As₃GeLiSi₂ in P6₃/m
functional: r2SCAN+rVV10
formation energy: -0.2 eV/atom

Ir₃WY₂ in R3̄m
functional: r2SCAN
formation energy: -0.8 eV/atom

BaCo₃O₆ in Cmcm
functional: r2SCAN+rVV10
formation energy: -1.8 eV/atom

BrGe₄Y₃ in Pmmn
functional: r2SCAN+rVV10
formation energy: -1.0 eV/atom

Be₁₁CuSe₁₂ in Fdd2
functional: r2SCANh
formation energy: -0.6 eV/atom

SbI (antimony monoiodide) in C2/m
functional: r2SCAN+rVV10
formation energy: -0.2 eV/atom

Zr11TiGe2N4Te2 in Pmm2
functional: r2SCAN
formation energy: -1.2 eV/atom

ClCu₇LiMo₃O₂₀ in P1
functional: HSE06
formation energy: -1.1 eV/atom

BaO₂₄Pb₈V₆ in P3̄m1
functional: r2SCAN
formation energy: -2.2 eV/atom

AlIr₂O₆ in Pbcn
functional: r2SCAN
formation energy: -1.5 eV/atom

Be₂SiO₄ (beryllium silicate) in Cc
functional: HSE06
formation energy: -2.8 eV/atom
expt.: Be2SiO4 (R-3): formation enthalpy = -2117 kJ/mol (298 K, NIST-JANAF thermochemical tables)

GaNaS₂ in C2/c
functional: r2SCAN+rVV10
formation energy: -1.1 eV/atom

HoP₂Rh₂ in I4/mmm
functional: r2SCAN
formation energy: -1.2 eV/atom

GdGe₂₆SbSi₂₆ in R3m
functional: r2SCAN
formation energy: 0.0 eV/atom

Mg3MoN4 in Pmn21
functional: r2SCAN
formation energy: -1.0 eV/atom

C₄TiVW₂ in R3̄m
functional: r2SCAN
formation energy: -0.4 eV/atom